DFT results

LuNbO₄ in P2/c, monoclinic, neutral V_Nb defect, 24-atom supercell / PBEsol / total spin magnetic moment of the cell 5.001 Bohr magnetons / max. atomic spin moment ms 0.847 Bohr magnetons
MgO₆V₂ in C2/m, monoclinic, (110) surface plane, slab thickness = 9.8 Å / PBEsol / surface energy γ 0.58 J/m²
ordered Sn₀.₅Ge₀.₅Te in Pm, monoclinic, neutral Te_Ge defect (site 1 of 2), relative to the pure elements, supercell of 24 atoms / PBE (remark: doubtful: it includes the strain energy of another functional's geometry) / E_form 1.26 eV
Ba2CdAs2 in Cmc21, (100) surface, 6.8 Å film / PBEsol / ionization potential (IP) 3.46 eV
BN in P-6m2, sheet, 5 layers / HSE06@PBE / electron affinity 0.88 eV [experimental value: BN (cubic, F-43m): electron affinity -0.3 eV]
CdPbS₂ in R3̄m, rhombohedral, (101̄0) surface plane, slab thickness = 6.9 Å / PBE+D3(BJ) (remark: doubtful: it includes the strain energy of another functional's geometry) / surface energy γ 0.70 J/m²
ordered MoS₁.₅Se₀.₅ in Pmm2, orthorhombic, Cl_Se defect, 1 of 4 replaced / LDA / calculated largest energy gap near the Fermi level 0.526 eV / calculated ε(lowest unoccupied) − ε(highest occupied) 0.000 eV [experimental value: MoS1.5Se0.5 (alloy, P63/mmc): optical gap 1.79 eV (1 layer, photoluminescence)]
Be2GeSiAs4 in I-4 / r2SCAN / unit-cell edge length a 5.376 Å / c 10.73 Å
ordered Sb₂Se₁.₅Te₁.₅ in C2/m, monoclinic, nanosheet, 2-layer / r2SCAN+D4 / ionization potential (IP) 5.06 eV
PbGe in P3m1, (11-20) surface, 3.9 Å film / AM05 (remark: doubtful: it includes the strain energy of another functional's geometry) / surface energy γ 0.41 J/m²
Y2ScAlN4 in R-3m, (11-20) surface, 4.9 Å film / PBE / ionization potential (IP) 3.18 eV
S₁₀Sn₄V in C2/m, monoclinic / PBE+D3(BJ) / ΔEf -0.57 eV per atom
C₂NbSc in R3̄m, rhombohedral, neutral V_C defect, biaxial ε∥ = -0.5% in (0001) ({111} in cubic indices), 28 atoms/cell / PBE / electronic density of states near the Fermi level (within about 0.4 eV) 0.241 states/eV per atom
Al₄Ba in I4/mmm, tetragonal, (100) surface plane, slab thickness = 11.3 Å / PBEsol / surface energy γ 0.90 J/m²
B₂CLuNi₂ in I4/mmm, tetragonal, (100) surface plane, slab thickness = 6.9 Å / r2SCAN / electronic density of states near the Fermi level (within about 0.2 eV) 0.484 states/eV per atom
AgCu₃O₂, film, in (0001) orientation,, around 12 Å in thickness, indices relative to the ordered structure's axes / PBE / unit-cell edge length a 5.708 Å / average nearest-neighbour interatomic distance 1.922 Å
CHf₄N₂ in I4̄m2, tetragonal, neutral V_N defect (site 1 of 2), relative to the pure elements, supercell of 35 atoms / PBE / E_form 2.97 eV
C₅PbSi₄ in R3m, rhombohedral, neutral V_Si defect (site 2 of 4), 30-atom supercell / vdW-DF-C09 (remark: doubtful: the moment doesn't fit the electron count, so bands are partly filled on this k-mesh) / calculated ε(lowest unoccupied) − ε(highest occupied) 0.000 eV
F₃KZn fluoroperovskite, Cu_Zn defect, 1 of 8 replaced / PBE / calculated largest energy gap near the Fermi level 2.383 eV / calculated ε(lowest unoccupied) − ε(highest occupied) 0.000 eV
ordered Hf₀.₇₅Zr₀.₂₅O₂ in Amm2, orthorhombic, neutral V_O defect (site 2 of 6), 24-atom supercell / PBEsol / largest displacement magnitude among host-lattice atoms 0.073 Å
BiClTe in P6₃mc, hexagonal, O_Cl defect, 1 of 8 replaced / PBE+D3(BJ) (remark: doubtful: the moment doesn't fit the electron count, so bands are partly filled on this k-mesh) / calculated largest energy gap near the Fermi level 1.222 eV / calculated ε(lowest unoccupied) − ε(highest occupied) 0.000 eV [experimental value: undoped BiClTe (polar hexagonal layered, P63mc): band gap 0.7 eV (optical spectroscopy)]
Cd₂O₈Sn₃ in C2/m, monoclinic, (110) surface plane, slab thickness = 10.9 Å / MACE-MPA-0 (machine-learned potential) / surface energy γ 0.93 J/m²
CoNiCu4 in R-3m, Pd substituting for Ni, 1 in 4 / PBEsol / electronic density of states near the Fermi level (within about 0.4 eV) 1.021 states/eV per atom / spin polarization near EF -48.61 % / total spin magnetic moment of the cell 6.269 Bohr magnetons / max. atomic spin moment ms 1.477 Bohr magnetons
As₁₂LaOs₄ in Im3̄, cubic, Ge_As defect, 1 of 24 replaced / r2SCAN+D3(BJ) / electronic density of states near the Fermi level (within about 0.4 eV) 0.369 states/eV per atom
Ag₂O in P4₂/nnm, tetragonal, biaxially strained by +1.5% in the (001) plane / LDA / calculated ε(lowest unoccupied) − ε(highest occupied) 0.000 eV
CNZr₂ in R3̄m, rhombohedral / r2SCAN / electronic density of states near the Fermi level (within about 0.4 eV) 0.233 states/eV per atom
CGe₃ in P4̄m2, tetragonal / PBEsol (remark: doubtful) / electronic density of states near the Fermi level (within about 0.2 eV) 0.073 states/eV per atom
SiGe5N8 in Pm / PBE0 / calculated largest energy gap near the Fermi level 4.788 eV / calculated ε(lowest unoccupied) − ε(highest occupied) 4.788 eV
MgO₆Zn₅ in P31m, trigonal / HSE06@PBE / calculated bandgap energy 2.99 eV
W2GeSi3 in Imma, (001) surface, 12.0 Å film / PBE / surface energy γ 2.12 J/m²
BiS₃Sb in C2/m, monoclinic, nanosheet, 2-layer / PBE+D3 / ionization potential (IP) 5.62 eV
Au2Cu in P-3m1, (0001) surface, 19.9 Å film / WC / work function φ 4.93 eV